Calculated properties

1. monoclinic Ni2MoTe6 (No. 12): r2SCAN+rVV10 (remark: not the ground state; doubtful: the cells may differ in a second way, such as a distortion that only some of them made, so their differences needn't come from the stated change) net magnetization 0.3 μB/atom
2. orthorhombic Co2PtGaGe (No. 38), external pressure of 6 GPa: MS-PBEl net magnetization 0.0 μB/atom
3. tetragonal LuPd5Al4 (No. 123): PET-OMat-S (machine-learned potential) Hill shear modulus 45.11 GPa, Young's modulus (Voigt–Reuss–Hill average) 121.5 GPa, elastic constant C11 160.9 GPa, elastic constant C12 115.7 GPa, elastic constant C13 111.5 GPa, elastic constant C33 193.4 GPa
4. cubic SrVO3, shear strain of +2.25% between the [110] and [001] directions: rMS-RPBEl computed electronic band gap 0.0 eV
5. tetragonal CsSn4Bi3 (No. 123): HSE06 hybrid DFT (remark: doubtful) N(E) within ~0.2 eV of EF 0.314 states/eV per atom
6. trigonal Ta2HfS2Se4 (No. 156): EV93 N(E) within ~0.2 eV of EF 0.586 states/eV per atom
7. rhombohedral Ba2BiTaO6 (No. 148): GW (G0W0 from PBEsol) computed direct gap Eg,dir 3.591 eV, 50th-percentile optical transition energy 7.925 eV; vs lab value: Ba2BiTaO6 (R-3): band gap = 3.2 eV (film, 40 nm, optical absorption)
8. orthorhombic LaYAl2 (No. 38): PET-OMat-S (machine-learned potential) (remark: without LO-TO splitting) highest-frequency Γ mode without LO–TO splitting 303 cm^-1
9. tetragonal CoAg2Cu2 (No. 139): r2SCAN meta-GGA net magnetization 0.4 μB/atom
10. SrTa2O6 (P4/mmm), +1% biaxial strain in the (001) plane: DFT (PBEsol) (remark: doubtful) electron effective mass 0.40 m_0
11. tetragonal Sr2Zn3Ge5 (No. 115): PET-MAD-S 1.6 (machine-learned potential) formation energy per atom -0.3 eV/atom
12. tetragonal Ta2Ir2Al (No. 127), same cell size and shape as Ta2Co2Al: DFT (PBEsol) computed electronic band gap 0.0 eV